DFT results

Task: estimate the DFT (PBEsol) result for monoclinic Pt6Sc4TiV (C2/m).
Answer: electronic DOS in a window of about ±0.4 eV centered on the Fermi energy 0.795 states/eV per atom, spin polarization around the Fermi energy 8.16 %, Voigt–Reuss–Hill shear modulus 40.69 GPa, Young's modulus (Voigt–Reuss–Hill average) 112.6 GPa, maximum spin magnetic moment on a single atom 2.252 Bohr magnetons and Poisson's ratio (Hill) 0.384

Task: estimate the r2SCAN meta-GGA result for Y2TaNbO8 (C2).
Answer: V/N 12.3 Å³/atom

Q: What does GW (G0W0 from PBEsol) give for trigonal ordered MgSe0.5Te0.5 (P3m1) ((0001) biaxial strain, ε = -0.5%)?
A: The calculated lowest direct bandgap is 3.014 eV.

Q: What does MACE-MPA-0 (machine-learned potential) give for tetragonal Ba2Bi2OSr2 (I4/mmm) (remark: doubtful: the cell and its end members may not have kept one structure)?
A: The enthalpy of mixing ΔH_mix from the I4/mmm end members Ba4Bi2O and Sr4Bi2O is 85.51 meV per atom.

Q: What does MACE-MPA-0 (machine-learned potential) give for rhombohedral Ga2O3 (R3m) ((0001) biaxial strain, ε = -1%)?
A: The energy relative to the unstrained structure is 2.938 meV per atom and the mean in-plane normal stress in the tension-positive convention is -4.528 GPa.

Q: What does DFT (PBEsol) give for hexagonal BaCCsFO3 (P-6m2) (remark: without LO-TO splitting)?
A: The maximum zone-center phonon frequency (no LO-TO splitting) is 1404 cm⁻¹.

Q: What does r2SCAN+SOC give for monoclinic N3NbTa2 (Cm)?
A: The heat of formation is -1.33 eV/atom.

Task: estimate the v2-sregTM result for tetragonal PtRh4 (I4/m) (cell parameters taken from Rh4Ni).
Answer: electronic DOS in a window of about ±0.2 eV centered on the Fermi energy 1.280 states/eV per atom

Task: estimate the TM result for cubic AuGaMgY (F-43m).
Answer: heat of formation -0.61 eV/atom

Q: What does DFT (PBEsol) give for monoclinic Os2Se5 (C2/m)?
A: The calculated E_gap is 0.00 eV.

Task: estimate the r2SCAN+rVV10 result for rhombohedral Cl6Na2SnSr (R3).
Answer: calculated lowest direct bandgap 3.971 eV

Task: estimate the optB88-vdW result for rhombohedral GeMgTe2 (R-3m).
Answer: lowest zone-center optical phonon frequency (negative if imaginary) 55.98 cm⁻¹

Task: estimate the WC+SOC result for Na2Rh (Fm-3m).
Answer: net magnetization 0.23 μ_B/atom

Task: estimate the r2SCAN meta-GGA result for tetragonal Sc2ZnZr3 (P4/mmm).
Answer: cell length a 3.191 Å, lattice constant c 12.95 Å, ρ_calc 5.403 g/cm^3 and average nearest-neighbor distance 3.055 Å

Q: What does DFT (PBEsol) give for NaAlSe2 (C2)?
A: The static dielectric constant κ is 4.8.

Q: What does r2SCAN+rVV10 give for rhombohedral Hf2InO (R3m)?
A: The calculated E_gap is 0.00 eV.

Experimentally, BeSiN2 (Pna21) has a volume of 8.36 Å³/atom (diffraction).
Q: What does DFT (PBEsol) give for BeSiN2 (I-42d)?
A: The V/N is 8.7 Å³/atom.

In experiments on RhSn2 (I4/mcm), the volume is 19.37 Å³/atom (diffraction).
Q: What does SevenNet-0 (machine-learned potential) give for cubic RhSn2 (Fm-3m)?
A: The V/N is 22.1 Å³/atom.

Experiment gives GdO4V (I41/amd) a volume of 13.86 Å³/atom (293 K, diffraction).
Q: What does SevenNet-l3i5 (machine-learned potential) give for tetragonal GdO4V (I41/amd)?
A: The V/N is 14.3 Å³/atom.

Task: estimate the DFT (PBEsol) result for In3AlSb4 (P3m1).
Answer: V/N 33.2 Å³/atom

Q: What does r2SCAN meta-GGA give for hexagonal MoN2 (P-6m2) ((0001) biaxial strain, ε = -2%)?
A: The cell length a is 2.851 Å, the lattice constant c is 3.912 Å, the ρ_calc is 7.474 g/cm^3, the average nearest-neighbor distance is 1.617 Å, the shortest Mo nearest-neighbour distance is 2.074 Å and the distance from molybdenum to the furthest atom in its first coordination sphere is 2.074 Å.

Q: What does SOGGA give for monoclinic LaO4Sr3 (C2/m)?
A: The electronic DOS in a window of about ±0.4 eV centered on the Fermi energy is 0.209 states/eV per atom.

Q: What does DFT-LDA give for trigonal HfS3Se3Zr2 (P3m1)?
A: The heat of formation is -1.53 eV/atom.

Task: estimate the r2SCAN+D3(BJ) result for WSTe (R3m) (+1% biaxial strain in the (0001) plane).
Answer: energy relative to the unstrained structure 2.905 meV per atom and mean in-plane normal stress in the tension-positive convention 2.121 GPa

Q: What does MS-B86bl give for orthorhombic Ba2In2O5 ((001) biaxial strain, ε = +1%)?
A: The energy relative to the unstrained structure is 1.535 meV per atom and the mean in-plane normal stress in the tension-positive convention is 1.671 GPa.

Task: estimate the r2SCAN meta-GGA result for BaPt3 (R-3m) (-4.5% uniaxial strain along [11-20], other dimensions held).
Answer: lowest zone-center optical phonon frequency (negative if imaginary) 36.88 cm⁻¹

Task: estimate the PET-OMat-S (machine-learned potential) result for In3GaAs3Sb (R3m).
Answer: B0 47 GPa

Task: estimate the HSE12 result for hexagonal CN3VW3 (P-6m2).
Answer: electronic DOS in a window of about ±0.2 eV centered on the Fermi energy 0.326 states/eV per atom

Task: estimate the SCAN result for cubic Ca3OZn (Pm-3m).
Answer: electronic DOS in a window of about ±0.2 eV centered on the Fermi energy 0.582 states/eV per atom

Task: estimate the OFR2 result for tetragonal ordered In0.4Al0.6As (I-4m2).
Answer: V/N 24.7 Å³/atom

Q: What does v2-sregTM give for trigonal Cd3S2Se4Zn3 (P3m1)?
A: The effective mass of electrons is 0.12 m₀.

Q: What does DFT (PBEsol) give for monoclinic Al3Ga3InP4Sb3 (Cm) ((001) biaxial strain, ε = -1.5%) (remark: without LO-TO splitting)?
A: The maximum zone-center phonon frequency (no LO-TO splitting) is 432 cm⁻¹.